Simulation summary

Calculations on O replacing F (O_F) in sellaite (MgF₂) (O doping level: 12.5%) with hybrid DFT (HSE06) yield a computed largest eigenvalue gap in the neighborhood of the Fermi level of 4.035 eV, a computed gap between the highest occupied and lowest unoccupied levels of 4.035 eV, a total spin magnetic moment of the cell of 1 μ_B and a largest atomic spin magnetic moment of 0.814 μ_B. Experimentally, undoped MgF2 (P42/mnm) has a band gap of 12.4 eV (reflectance). With optB86b-vdW, we obtain for the (100) surface of MoTi₄HfN₆ (C2/m) (13.6 Å thick film) a mean density of states in a window of roughly ±0.2 eV centred on E_F of 0.399 states/eV per atom. With TM, we obtain for FeYO₃ orthoferrite a largest atomic spin magnetic moment of 0.947 μ_B. Calculations on SnZrO₄ (I4₁md) with DFT (PBEsol) yield an enthalpy of formation of -2.60 eV per atom.